DFT results

tetragonal SrGeN (space group No. 129) by r²SCAN -> theoretical band gap 0.0 eV
trigonal InIr5 (space group No. 164) by MACE-MPA-0 (machine-learned potential) -> B0 297 GPa
ZnCdTi2O6 (space group R3), 2 + 2 superlattice by HSE -> ΔHf -2.4 eV per atom
orthorhombic LaTeO (space group No. 64) by r²SCAN -> electronic density of states near the Fermi level (within about 0.4 eV) 0.159 states/eV per atom
monoclinic HfZrN (space group No. 10) by r²SCAN -> cell length a 5.212 Å, b lattice parameter 3.257 Å, length of lattice vector c 5.634 Å, mass density 9.852 g/cm3, mean NN distance 2.258 Å, conventional unit cell angle β 90.10 degrees
tetragonal MnCo3 (space group No. 123) by GGA-PBEsol -> magnetic moment 2.0 μB/atom; vs expt.: Co0.75Mn0.25 (alloy, Fm-3m): saturation moment per atom 0.5 μB (magnetisation)
Al2TeSSe (space group Cc) by r²SCAN -> ΔHf -0.9 eV per atom
tetragonal ordered SrAl0.5In0.5Bi2 (space group No. 123), 1/1 SL by HSE -> volume 30 Å³/atom
CsRb2Au3As2 (space group R-3m) by OFR2 -> hole effective mass mh* harmonically averaged over directions 0.620 m0
rhombohedral CsBiTe2 (space group No. 160) by r²SCAN -> electron effective mass 0.17 m0
Cu2AlInBr8 (space group C2), 1 + 1 superlattice by HSE -> ΔHf -1.0 eV per atom
Ag4Pb2Se3S3 (space group Cm), 2 + 2 superlattice by EV93 -> theoretical band gap 0.0 eV
tetragonal ordered Sr0.5Ca0.5GeO3 (space group No. 123), 1/1 SL by HLE17 (remark: doubtful) -> hole effective mass mh* harmonically averaged over directions 1.106 m0
orthorhombic PdAu2Se (space group No. 63) by r²SCAN -> ΔHf 0.0 eV per atom
OsCoSn4 (space group I422) by PBEsol+DMFT -> theoretical band gap 0.0 eV
hexagonal FeWP2 (space group No. 194) by GGA-PBEsol -> electronic density of states near the Fermi level (within about 0.4 eV) 0.702 states/eV per atom
orthorhombic WRh2Ni (space group No. 38) by HSE -> theoretical band gap 0.0 eV
monoclinic ordered ZrIr2Sn0.5Si0.5 (space group No. 12), 2/2 SL by vdW-DF-cx (remark: doubtful: it includes the strain energy of another functional's geometry) -> ΔHf -0.7 eV per atom
Hf2TaNbMn4 (space group P4/mmm), 1 + 1 superlattice by SCAN (remark: doubtful: it includes the strain energy of another functional's geometry) -> ΔHf -0.1 eV per atom
rhombohedral NbTaCo3Ag (space group No. 160) by r²SCAN -> ΔHf 0.3 eV per atom
orthorhombic ordered NbSe0.5S0.5 (space group No. 25), 2/2 SL by GGA-PBEsol -> ΔHf -0.9 eV per atom
tetragonal W2Rh4CuNi (space group No. 129), 2/2 SL by PET-OMat-S (machine-learned potential) -> ΔHf -0.2 eV per atom
monoclinic LaBr2I (space group No. 11) by r²SCAN -> volume 34 Å³/atom
K2Au4AsP (space group C2), 3 + 3 superlattice by r²SCAN -> mass density 6.448 g/cm3, mean NN distance 2.663 Å, cell length a 8.032 Å, b lattice parameter 15.15 Å, length of lattice vector c 12.97 Å, conventional unit cell angle β 108.0 degrees
ZrTiPd4 (space group Cmmm) by r²SCAN -> volume 16 Å³/atom
hexagonal GdAl2 (space group No. 191) by GGA-PBEsol -> theoretical band gap 0.0 eV
trigonal ordered Sr0.5Ca0.5AgP (space group No. 164) by PET-OMAD-S (machine-learned potential) -> ΔHf -0.8 eV per atom
tetragonal ordered Fe2NiAl0.5Ga0.5 (space group No. 115), 1/1 SL by LDA -> theoretical band gap 0.0 eV
hexagonal Zr3Sn (space group No. 194) by r²SCAN -> mass density 7.295 g/cm3, mean NN distance 3.138 Å, cell length a 6.314 Å, length of lattice vector c 5.174 Å, average distance between Zr and its 12 nearest neighbours 3.162 Å
SrCaVO3 (space group P2/c), 2 + 2 superlattice by r2SCAN+D3(BJ) (remark: not the ground state) -> magnetic moment 0.5 μB/atom
orthorhombic Zr6Ga2CN (space group No. 38), 2/2 SL by SevenNet-0 (machine-learned potential) -> B0 118 GPa
rhombohedral CaPbTl2Se2Br2 (space group No. 160), 1/1 SL by rev-vdW-DF2 -> ΔHf -1.1 eV per atom